Calculated properties

compound & space group & system & expt. & theory & remark & result \\
\hline
GeSi6C7 & R3m, rhombohedral & - & - & PET-OMAD-S (machine-learned potential) & - & volume 10.6 Å³ per atom \\
Pb2CdSn3S6 & C2/m, monoclinic & - & - & PBEsol & - & shear modulus (Hill average) 24.80 GPa; Young's modulus (Hill average) 64.40 GPa; Poisson's ratio (Hill average) 0.298; longitudinal speed of sound in a polycrystal 3.730 km/s; transverse speed of sound in a polycrystal 1.999 km/s \\
In2SnTe3S2 & P1, triclinic & - & - & PBEsol & - & hole mass (harmonic mean over directions) 0.971 m_e; shear modulus (Hill average) 7.07 GPa; Young's modulus (Hill average) 18.59 GPa; highest zone-centre vibration of the computed cell 320.8 cm⁻¹; Poisson's ratio (Hill average) 0.315; longitudinal speed of sound in a polycrystal 2.389 km/s \\
TaMoGe2Si2 & Amm2 & - & - & PBEsol+DMFT & - & largest lasting moment of a d shell in the paramagnet 0.064 μB; largest instantaneous moment of a d shell 1.728 μB; mass enhancement of the quasiparticles 1.046 \\
wolframite-type scandium niobate & - & +2% [001] uniaxial strain & - & MACE-MPA-0+D3(BJ) (machine-learned potential) & - & energy relative to the unstrained cell 2.947 meV/atom; uniaxial stress, positive in tension 4.023 GPa \\
Zr4O2SbS & P-6m2, hexagonal & - & - & PBEsol & doubtful: the average over energy may be far from the value at the Fermi level itself, and can even change the other way & density of states within about 0.2 eV of the Fermi level 0.481 states/eV per atom \\
SrRhZnAl2 & I4mm, tetragonal & - & - & PET-OMat-S (machine-learned potential) & - & shear modulus (Hill average) 24.63 GPa; Young's modulus (Hill average) 65.27 GPa; elastic constant C11 83.74 GPa; elastic constant C12 42.40 GPa; elastic constant C13 54.52 GPa; elastic constant C33 93.03 GPa \\
tetragonal silicon disulfide & - & - & volume = 21.34 Å³/atom (diffraction) & PBEsol & - & volume 21.7 Å³ per atom \\
Hf5Ta3V4 & I4mm, tetragonal & - & - & HSE06 & - & calculated band gap 0.00 eV \\
InAlBP3 & Pmn21, orthorhombic & - & - & PBEsol & - & volume 18.4 Å³ per atom \\
strontium orthosilicate & I4/mmm, tetragonal & - & - & PBEsol & - & lowest optical phonon at the zone centre (negative if imaginary) 145.4 cm⁻¹; mean lattice thermal conductivity at 300 K 11.90 W/(m K); lattice thermal conductivity across the c axis at 300 K 12.83 W/(m K); lattice thermal conductivity along the c axis at 300 K 10.02 W/(m K); mean lattice thermal conductivity at 300 K with a single isotope of each element 11.95 W/(m K); mean electronic relative permittivity 3.851 \\
AuAl3P4 & P3m1 & - & - & PBEsol & - & lowest optical phonon at the zone centre (negative if imaginary) 48.28 cm⁻¹ \\
AlInSSe2 & Cc, monoclinic & - & - & WC & doubtful: it includes the strain energy of another functional's geometry & formation energy -0.69 eV per atom \\
Al2BPAs2 & P3m1, trigonal & - & - & MACE-MPA-0 (machine-learned potential) & - & lowest optical phonon at the zone centre (negative if imaginary) 70.16 cm⁻¹ \\
osmium disilicide & P4/mmm, tetragonal & - & - & HSE06 & - & lowest optical phonon at the zone centre (negative if imaginary) 167.3 cm⁻¹ \\
kesterite copper zinc germanium sulfide & I-4, tetragonal & - & - & PET-OMAD-S (machine-learned potential) & - & volume 18.2 Å³ per atom \\